First-principles data

CuZn2P2O8 in P-1, neutral Zn vacancy, 26-atom cell, from the pure elements / r2SCAN / defect formation energy: 5.90 eV
InGa4Bi in P6/mmm, (11-20) surface, 4.7 Å film / PBEsol / surface energy per unit area: 0.50 J m-2
Hf₃SnO₈ in P2, monoclinic, bismuth atom occupying a hafnium lattice site (Bi_Hf) (site 1 of 3), 1-in-6 replacement / r2SCAN (remark: doubtful) / substitution energy: 8.78 eV
ordered Mo₀.₇₅W₀.₂₅O₃ in Cm, monoclinic / rev-vdW-DF2 / E_f: -2.11 eV/atom
BaCa3Pd in I4mm / PBEsol (remark: without LO-TO splitting) / maximum zone-center phonon frequency (no LO-TO splitting): 191 1/cm
Sn2HgBi2 in P-1 / r2SCAN (remark: doubtful: it includes the strain energy of another functional's geometry) / E_f: 0.13 eV/atom
La₂O in P4/mmm, tetragonal, neutral missing lanthanum atom (V_La) (14-fold site), La-rich limit, 24-atom supercell / r2SCAN / defect formation energy: 1.84 eV
Cs2SnCl4Br2 in I4/mmm / PET-MAD-S 1.6 (machine-learned potential) / bulk modulus B0: 12 GPa
NbSiSb in P4/nmm, tetragonal, (101) slab, 13.3 Å thick film / HSE06 (remark: doubtful: it includes the strain energy of another functional's geometry) / surface energy per unit area: 1.83 J m-2
beta-tellurium trioxide / HSE06 / calculated max. energy gap near EF: 3.015 eV / calculated electronic gap between occupied and empty levels: 3.015 eV; vs expt.: optical gap = 3.1 eV (at an unstated temperature, by diffuse reflectance)
Ru₄PdSi₅ in P4/mmm, tetragonal, (110) slab, 8.2 Å thick film / r2SCAN / mean NN distance: 2.451 Å / slab thickness between the outermost nuclei: 6.377 Å / minimum distance between any two atoms: 2.363 Å
scheelite-type potassium pertechnetate in I4₁/a, tetragonal, (001) slab, 9.4 Å thick film / PBEsol / E_vac − E_CBM: 4.24 eV